Computed values

DFT (PBE) gives Ga3InAs2SbP (Pm) (periodic 1/1 multilayer) (remark: doubtful: it includes the strain energy of another functional's geometry) an E_form of -0.2 eV atom⁻¹.
PET-OMat-S (machine-learned potential) predicts that RbAuTe (Pmma) (remark: doubtful: it relaxed to a cell whose proportions differ from the given one's by over 8%) has a cell volume per atom of 39 A^3/atom. Experiment gives RbAuTe (Pmma) a volume of 36.20 Å³/atom (diffraction).
MACE-MPA-0 (machine-learned potential) predicts that BiRuO3 (R3c) has a bulk modulus K of 123 GPa.
r2SCAN meta-GGA gives ZnPdHf2 (P4/mmm) (remark: doubtful: it includes the strain energy of another functional's geometry) an E_form of -0.4 eV atom⁻¹.
DFT (PBE) gives Ti2NbZrGe4 (Pmmm) (periodic 1/1 multilayer) (remark: doubtful: it includes the strain energy of another functional's geometry) an E_form of -0.4 eV atom⁻¹.
r2SCAN meta-GGA gives ScN (Fm-3m) a cell volume per atom of 11 A^3/atom. Experimentally, it has a volume of 10.94 Å³/atom (diffraction).
SevenNet-0 (machine-learned potential) predicts that TiNbRu4Al2 (P4/mmm) (1 + 1 superlattice) has a Hill-averaged shear modulus GH of 59.26 GPa, an aggregate Young's modulus Y (VRH) of 162.8 GPa, an elastic stiffness c11 of 285.6 GPa, an elastic stiffness c12 of 172.6 GPa, an elastic stiffness c13 of 181.9 GPa and an elastic stiffness c33 of 287.9 GPa.
PET-OMat-S (machine-learned potential) gives Co2WMoTa4 (P4/mmm) (periodic 1/1 multilayer) a cell volume per atom of 16 A^3/atom.
MACE-MPA-0 (machine-learned potential) gives HgSiN2 (P3m1) a cell volume per atom of 13 A^3/atom.
SevenNet-l3i5 (machine-learned potential) predicts that CsCl-type LiMg has an E_form of -0.1 eV atom⁻¹.
HSE06@PBE predicts that a sheet of WSe2 (two layers, parallel, Se over a hollow) has an ionization potential of 5.2 eV.
DFT (PBE) predicts that WGe2 (I4/mmm) has a DOS near EF (about ±0.4 eV) of 0.288 states/eV per atom, a Hill-averaged shear modulus GH of 132.7 GPa, an aggregate Young's modulus Y (VRH) of 316.8 GPa, an elastic stiffness c11 of 311.4 GPa, an elastic stiffness c12 of 117.8 GPa and an elastic stiffness c13 of 85.27 GPa.
GFN1-xTB (tight binding) gives Al3InAs2P2 (Amm2) (periodic 3/3 multilayer) a cell volume per atom of 23 A^3/atom.
r2SCAN meta-GGA gives AlWB MAB phase a unit-cell parameter a of 3.202 Å, a b-axis lattice constant of 13.92 Å, a lattice parameter c of 3.106 Å, a ρ of 10.64 g/cm^3, an average nearest-neighbor distance ⟨dNN⟩ of 2.163 Å and an avg. NN distance (Al) of 2.303 Å. Experiment gives it a = 3.202, b = 13.906, c = 3.102 Å (single crystal, 293 K, single-crystal diffraction, on the paper's own axes).
r2SCAN+rVV10 predicts that an atomically thin sheet of PtSSe (remark: doubtful) has an ionization potential of 6.6 eV.
WC gives VWO4 (Pnc2) a DOS near EF (about ±0.4 eV) of 0.546 states/eV per atom, a DOS spin polarization near EF of 40.23 % and a highest spin magnetic moment among all atomic sites of 1.570 μB.
DFT (PBE) predicts that In3NPAs (P3m1) has a cell volume per atom of 24 A^3/atom.
PET-MAD-S 1.6 (machine-learned potential) gives ZnCdHg2S4 (Pm) (2 + 2 superlattice) an E_form of -0.6 eV atom⁻¹.
PBE0 gives La2SbF2Cl (P4mm) a calculated bandgap of 1.4 eV.
vdW-DF-C09 gives an atomically thin sheet of PtO2 (parallel bilayer, O-on-O stacking) an adhesion energy between the two layers of 0.362 J/m².
DFT-LDA gives NiCuPt2Co2 (Pmm2) (periodic 1/1 multilayer) a DOS spin polarization near EF of -57.71 % and a highest spin magnetic moment among all atomic sites of 1.860 μB.
HSE06@PBE gives an atomically thin sheet of ZrSSe (parallel-stacked bilayer, S on top of Se) (remark: doubtful) a conduction band minimum below the vacuum level of 4.9 eV.
DFT (PBEsol) gives CsNiCl3-type CdCsBr3 (remark: doubtful) a mh* (harmonic average over directions) of 0.921 m_e.
MACE-MPA-0 (machine-learned potential) gives TaKO3 (Pm-3m) an E_form of -2.8 eV atom⁻¹. When it is measured, the formation enthalpy is -1408 kJ/mol, or -2.919 eV/atom (perovskite, powder, calorimetry).